First-principles data

DFT-HSE06 run on BaZrN2 in P4/nmm finished: computed lowest direct bandgap = 2.07 eV, computed energy gap including spin-orbit interaction = 2.01 eV; vs experiment: smallest direct gap 1.99 eV (298 K, diffuse reflectance), band gap 1.97 eV (polycrystal, optical absorption edge)
DFT-HSE06 run on vacancy-ordered double perovskite Cs2TeCl6 finished: computed lowest direct bandgap = 3.52 eV
DFT-HSE06 run on Pb4Bi2Te7 in R-3m finished: computed lowest direct bandgap = 1.06 eV
DFT-HSE06 run on K4Sr(CN2)3 in Im-3m finished: computed lowest direct bandgap = 5.16 eV
DFT-HSE06 run on Li2Sc(HPO4)(PO4) in P21 finished: computed lowest direct bandgap = 7.01 eV
DFT-HSE06 run on CdSb2O5 in Pbca finished: computed lowest direct bandgap = 2.32 eV
DFT-HSE06 run on LiTcO4 in P21/c finished: computed lowest direct bandgap = 4.63 eV
r2SCAN+U run on FeP2O6 in C2/c finished: computed lowest direct bandgap = 3.28 eV